Calculated properties

When CdMn2SnO6 [R3] is calculated with DFT (PBEsol), the net magnetic moment μ is 0.8 μ_B/atom. When Sr2K2NiO2Se2 [I4/mmm] is calculated with HISS, the net magnetic moment μ is 0.2 μ_B/atom. When K₃MgCoBiO₆ [C2] is calculated with MS1 (remark: doubtful: the run may have ended in a false, metastable or unconverged electronic or spin state), the net magnetic moment μ is 0.1 μ_B/atom. We ran r2SCAN meta-GGA on MnZnSn [P4/nmm] (remark: not the ground state) and found that its net magnetic moment μ is 1.2 μ_B/atom. We ran PBEsol+U on BaMoPO₆ [P312] (remark: not the ground state) and found that its net magnetic moment μ is 0.1 μ_B/atom. When CuBi₂VO₆ [C2/m] (with the lattice vectors of CuBi₂MnO₆) is calculated with HSE06 hybrid DFT (remark: doubtful: a control may not isolate what it is meant to, or may not be quite as described), the net magnetic moment μ is 0.2 μ_B/atom. When LaMnSbO6 [P312] (-2% biaxial strain in the (10-10) plane) is calculated with DFT (PBEsol), the net magnetic moment μ is 0.3 μ_B/atom. When RhO₂F₆ [P1̄] (external pressure of 2 GPa) is calculated with rVV10, the net magnetic moment μ is 0.1 μ_B/atom. When TiCo₇ [Fm3̄m] is calculated with r2SCAN+rVV10 (remark: doubtful), the net magnetic moment μ is 1.3 μ_B/atom. We ran HISS on WVMo₂S₈ [P6̄m2] (with the lattice vectors of WHfMo₂S₈) and found that its net magnetic moment μ is 0.1 μ_B/atom. We ran r2SCAN meta-GGA on TaCrIr₁₀ [C2/m] and found that its net magnetic moment μ is 0.1 μ_B/atom. We ran vdW-DF-cx on Nb₆Mo₄CoRu [I4/mmm] and found that its net magnetic moment μ is 0.1 μ_B/atom. We ran r2SCAN meta-GGA on SrCaIr₂Fe₂Ge₄ [C222] and found that its net magnetic moment μ is 0.5 μ_B/atom. We ran HSE06 hybrid DFT on quaternary Heusler MnFeCoSi (remark: doubtful) and found that its net magnetic moment μ is 1.0 μ_B/atom. Measurements on MnFeCoSi (F-43m) find a saturation moment per atom of 0.925 μB (quaternary Heusler, Y-type (LiMgPdSn)). When L12 MnNi₃ (under uniaxial strain of +2% in the [110] direction, other dimensions fixed) is calculated with TPSS, the net magnetic moment μ is 1.3 μ_B/atom. As measured, unstrained MnNi3 (Cu3Au type (L1_2), Pm-3m) has a saturation moment per atom of 1.02 μB. We ran PBEsol+D3(BJ) on Ba₂CuAuO₄ [P4/mmm] and found that its net magnetic moment μ is 0.0 μ_B/atom.